First-principles data

At the hybrid DFT (HSE06) level, a substitutionally disordered alloy of Cr0.25Zr0.75O2 (space group P21/c, no. 14) shows a calculated band-gap energy of 2.60 eV.
In the lab, RbCuZrSe3 (Cmcm) shows a band gap of 0.95 eV (diffuse reflectance). At the G0W0 from r2SCAN level, RbCuZrSe3 (space group Cmcm, no. 63) (r2SCAN+rVV10 optimized structure) shows a calculated band-gap energy of 1.16 eV.
At the GW (G0W0 from r2SCAN) level, Cu3VSeS3 (space group R3m, no. 160) shows a calculated band-gap energy of 1.85 eV.
According to GW (G0W0 from r2SCAN), CaLaMgTaO6 (space group Pc, no. 7) has a calculated band-gap energy of 6.48 eV.
According to GW (G0W0 from HSE06), CaCuAs (space group P63/mmc, no. 194) has a calculated band-gap energy of 0.87 eV.
According to hybrid DFT (HSE06), Ca3PtO6 (space group R-3, no. 148) has a calculated band-gap energy of 0.65 eV.
At the hybrid DFT (HSE06) level, Rh2SbO6 (space group P42/mnm, no. 136) shows a calculated band-gap energy of 0.70 eV.
At the hybrid DFT (HSE06) level, Co2MnO6 (space group C2/m, no. 12) shows a calculated band-gap energy of 2.30 eV.